Crystal & Symmetry & Case & expt. & Theory & Remark & Result \\
\hline
cubic Mg3CaTe4 & P-43m & - & - & GW (G0W0 from r2SCAN) & - & calculated band gap 3.90 eV \\
cubic AgAuMg2 & Fm-3m & - & - & r2SCAN+SOC & - & calculated band gap 0.00 eV \\
RuPt4 & I4/m & - & - & HSE & - & energy of formation 0.00 eV/atom \\
monoclinic strontium hafnate & C2/m & - & SrHfO3 (Pnma): band gap = 6.1 eV (film, spectroscopic ellipsometry) & PBE0+SOC & - & calculated smallest direct gap 6.016 eV \\
tetragonal GaFe7 & I4/mmm & (110) in-plane biaxial strain of +3% & - & PBEsol+DMFT & - & largest lasting moment of a d shell in the paramagnet 2.318 μB; largest instantaneous moment of a d shell 2.610 μB \\
ZrSnO4 & I41/a & - & - & HSE & - & calculated band gap 5.01 eV \\
TaNO & C2/m & -4.5% uniaxial strain along [001] & - & GGA-PBEsol & - & lowest optical phonon at the zone centre (negative if imaginary) 43.73 cm⁻¹; mean electronic relative permittivity 7.613; long-wavelength refractive index (mean over directions) 2.759 \\
orthorhombic Mg3Cd2S3Se2 & Imm2 & - & - & GGA-PBEsol & - & energy of formation -1.05 eV/atom \\
fluorite-type strontium chloride & - & - & cohesive energy = 4.23 eV per atom (heats of formation) & AFQMC & - & cohesive energy 4.349 eV/atom \\
monoclinic CGe & C2/m & - & - & HSE & - & calculated smallest direct gap 1.949 eV \\
monoclinic La2Y2PSbBi2 & P2/m & (100) plane strained biaxially by +2.4%, remaining dimensions unchanged & - & r2SCAN+SOC & - & calculated band gap 0.00 eV \\
rhombohedral Ga3B4Sb7 & R3m & - & - & r²SCAN & without LO-TO splitting & top optical phonon 577 cm-1 \\
trigonal AlIn2N2P & P3m1 & - & - & r²SCAN & - & lowest optical phonon at the zone centre (negative if imaginary) 36.44 cm⁻¹ \\
tetragonal RhV2Si2 & P4/mbm & - & - & OFR2 & doubtful: it includes the strain energy of another functional's geometry & energy of formation -0.53 eV/atom \\
trigonal SnTiZrTe6 & P3m1 & - & - & DFT-LDA & - & energy of formation -0.57 eV/atom \\
Ba2Mg2O2SeTe & P3m1 & - & - & r2SCAN+D3(BJ) & - & static permittivity 9.4 \\
rhombohedral AlRh3Ca2 & R-3m & - & - & PET-OMat-S (machine-learned potential) & - & bulk modulus 104 GPa \\
monoclinic BiSbSeTe2 & P2/m & ε_[010] = -1.5%, uniaxial & - & HSE06+D3(BJ) & - & volume 29.5 Å³/atom \\
trigonal LuYCs2S4 & P-3m1 & - & - & DFT-LDA & - & mean electron mass 0.44 m_e \\
orthorhombic GaInB2As4 & Amm2 & - & - & HSE & - & calculated smallest direct gap 0.748 eV \\
YSc2GaN4 & Cmmm & -2.4% biaxial strain in the (001) plane & - & PBEsol on HSE06 bands with spin–orbit coupling & - & electron mobility at 300 K (mean over directions) 600.7 cm²/(V s); electron mobility at 300 K (in the strained plane, on average) 538.4 cm²/(V s); electron mobility at 300 K (normal to the strained plane) 725.2 cm²/(V s); hole mobility at 300 K (mean over directions) 340.8 cm²/(V s); hole mobility at 300 K (in the strained plane, on average) 401.4 cm²/(V s); hole mobility at 300 K (normal to the strained plane) 219.5 cm²/(V s) \\
cubic PbNiCoCd & F-43m & in the unit cell of CdRhNiPb & - & r²SCAN & - & net moment 0.42 μB/atom \\
rhombohedral Ga7As2Sb5 & R3m & - & - & DFT-LDA & doubtful: it includes the strain energy of another functional's geometry & energy of formation -0.17 eV/atom \\
tetragonal Mo5V2Ta & I4/mmm & - & - & r2SCAN+SOC & - & energy of formation -0.12 eV/atom \\
GeO2 & P-3m1 & - & GeO2 (P42/mnm): volume = 9.26 Å³/atom (diffraction) & DFT-LDA & - & volume 10.6 Å³/atom \\
monoclinic KRbS5 & Cm & at 1.5 GPa & - & DFT-LDA & - & volume 24.2 Å³/atom \\
cubic zirconium monosilicide & Fm-3m & - & - & HSE & doubtful: it includes the strain energy of another functional's geometry & energy relative to the Cmcm structure 253.8 meV/atom \\
Y2CuGa & Fm-3m & - & - & HSE & - & elastic constant C44 46.88 GPa; Poisson's ratio (Hill average) 0.247; longitudinal speed of sound in a polycrystal 4.668 km/s; transverse speed of sound in a polycrystal 2.705 km/s; elastic Debye temperature 317.5 K \\
MgZnGe2O6 & C2/c & - & - & MACE-MPA-0 (machine-learned potential) & - & transverse speed of sound in a polycrystal 2.968 km/s; elastic Debye temperature 427.8 K \\
monoclinic Ba4Sb3AsO14 & C2/m & - & - & SevenNet-l3i5 (machine-learned potential) & - & volume 15.0 Å³/atom \\
monoclinic Mo2ReS5Te & Cm & - & - & optB86b-vdW & doubtful: it includes the strain energy of another functional's geometry & energy of formation -0.72 eV/atom \\
rhombohedral SrAg4Sb2 & R-3m & - & - & GGA-PBEsol & - & density of states within about 0.2 eV of the Fermi level 0.173 states/eV per atom \\